Compound, Space group, System, measured, Functional, Volume [Å³ per atom]
Ni1 Pt1 Si2, Pmc2₁, ε_biax = -3% in the (100) plane, -, SevenNet-l3i5 (machine-learned potential), 13.4
Ge1 O4 Zr1, R-3m, -, Ge1 O4 Zr1 (I41/a): volume 10.41 Å³/atom (diffraction), PET-OMat-S (machine-learned potential), 26.1